Within LDA (VWN), ScAlP2 [R-3m, #166] is found to have a N(E) within ~0.2 eV of EF of 0.154 states/eV per atom and a mean Fermi velocity ⟨vF⟩ of 4.840 10⁵ m/s. Within MS2, InBi [F-43m] (remark: doubtful) is found to have a N(E) within ~0.2 eV of EF of 0.072 states/eV per atom. In2HfMnSi2 [P-3m1] was studied in PW91, where its N(E) within ~0.2 eV of EF equals 0.654 states/eV per atom, its electron spin polarization in an energy window around EF equals -30.80 % and its maximum local spin moment equals 3.325 Bohr magnetons. Within rSCAN, rock-salt HgTe [Fm-3m, #225] (starting from the halite prototype) is found to have a N(E) within ~0.2 eV of EF of 0.537 states/eV per atom and a mean Fermi velocity ⟨vF⟩ of 7.982 10⁵ m/s. Within r2SCAN, Ru2NiSi6 [Immm, #71] is found to have a N(E) within ~0.2 eV of EF of 0.309 states/eV per atom. Within optB88-vdW, Hf2Ta2NbC5 [R-3m, #166] (under biaxial strain of +1% in the (0001) plane) is found to have a N(E) within ~0.2 eV of EF of 0.263 states/eV per atom. Sr2RuNbO6 [I4/m, #87] (-4.5% biaxial (001) strain at constant perpendicular cell length) was studied in PBE, where its N(E) within ~0.2 eV of EF equals 0.302 states/eV per atom, its electron spin polarization in an energy window around EF equals -84.57 %, its maximum local spin moment equals 0.754 Bohr magnetons and its mean in-plane stress (negative in compression) equals -21.21 GPa. VTaSe4 [P-6m2] (+1.6% biaxial strain in the (0001) plane) was studied in PBE+D3(BJ), where its N(E) within ~0.2 eV of EF equals 0.643 states/eV per atom, its electron spin polarization in an energy window around EF equals -24.43 %, its maximum local spin moment equals 0.873 Bohr magnetons, its ΔE vs. the undeformed cell equals 5.857 meV atom⁻¹ and its mean in-plane stress (negative in compression) equals 3.050 GPa. Within LDA, MnFeCo3Ni3 [P-4m2, #115] (under biaxial strain of +3.6% in the (001) plane) is found to have a N(E) within ~0.2 eV of EF of 1.167 states/eV per atom, an electron spin polarization in an energy window around EF of 2.80 % and a maximum local spin moment of 2.613 Bohr magnetons. PtPb4 [P4/nbm, #125] was studied in PBEsol, where its N(E) within ~0.2 eV of EF equals 0.500 states/eV per atom. Li2MgSn [Fm-3m, #225] was studied in PBEsol, where its N(E) within ~0.2 eV of EF equals 0.224 states/eV per atom and its mean Fermi velocity ⟨vF⟩ equals 8.154 10⁵ m/s. In the lab, MnTe (hexagonal NiAs type, P63/mmc) shows an ordered moment of 4.8 μB (for Mn, neutron diffraction). MnTe [Fm-3m, #225] was studied in PBEsol (remark: not the ground state), where its N(E) within ~0.2 eV of EF equals 0.743 states/eV per atom, its mean Fermi velocity ⟨vF⟩ equals 5.332 10⁵ m/s, its electron spin polarization in an energy window around EF equals -37.48 % and its maximum local spin moment equals 3.789 Bohr magnetons. Within PBEsol, Nb4P2O [P-6m2, #187] is found to have a N(E) within ~0.2 eV of EF of 0.457 states/eV per atom. Within PBEsol, TaNbIr2 [P4/mmm] (-1.6% biaxial strain in the (001) plane) is found to have a N(E) within ~0.2 eV of EF of 0.811 states/eV per atom, a ΔE vs. the undeformed cell of 11.30 meV atom⁻¹ and a mean in-plane stress (negative in compression) of -6.882 GPa. Within PBE, NbTi3C2Si2 [Pmm2, #25] is found to have a N(E) within ~0.2 eV of EF of 0.647 states/eV per atom. TaGe2 [I4/mmm, #139] ([100] axis strained by +3%, remaining dimensions unchanged) was studied in rev-vdW-DF2, where its N(E) within ~0.2 eV of EF equals 0.300 states/eV per atom, its mean Fermi velocity ⟨vF⟩ equals 7.575 10⁵ m/s, its ΔE vs. the undeformed cell equals 10.57 meV atom⁻¹ and its σ (uniaxial, tension positive) equals 6.401 GPa. Within rev-vdW-DF2, TaW5Mo2 [Pm, #6] (under biaxial strain of +1% in the (010) plane) is found to have a N(E) within ~0.2 eV of EF of 0.441 states/eV per atom. InTaSe4 [P-6m2, #187] (P = 0.5 GPa) was studied in LDA, where its N(E) within ~0.2 eV of EF equals 0.789 states/eV per atom. Within PBE, ScAu2 [I4/mmm, #139] is found to have a N(E) within ~0.2 eV of EF of 0.371 states/eV per atom and a mean Fermi velocity ⟨vF⟩ of 5.643 10⁵ m/s. Within PBE, InZrCN [P4/mmm] is found to have a N(E) within ~0.2 eV of EF of 0.211 states/eV per atom and a mean Fermi velocity ⟨vF⟩ of 7.313 10⁵ m/s. Within optB88-vdW, V3Fe3Sn2 [P-6m2, #187] is found to have a N(E) within ~0.2 eV of EF of 0.836 states/eV per atom, an electron spin polarization in an energy window around EF of 19.42 % and a maximum local spin moment of 1.935 Bohr magnetons. Within PBEsol, Nb2AlC MAX phase [P63/mmc] (+0.8% biaxial strain in the (11-20) plane) is found to have a N(E) within ~0.2 eV of EF of 0.403 states/eV per atom, a ΔE vs. the undeformed cell of 2.051 meV atom⁻¹ and a mean in-plane stress (negative in compression) of 2.901 GPa. PtPd3Ge2Si2 [Pm, #6] was studied in LDA, where its N(E) within ~0.2 eV of EF equals 0.250 states/eV per atom. SnSi3Ge4 [P3m1] (+1% biaxial strain in the (11-20) plane, other dimensions held) was studied in PBEsol, where its N(E) within ~0.2 eV of EF equals 0.046 states/eV per atom, its ΔE vs. the undeformed cell equals 2.307 meV atom⁻¹ and its mean in-plane stress (negative in compression) equals 1.694 GPa.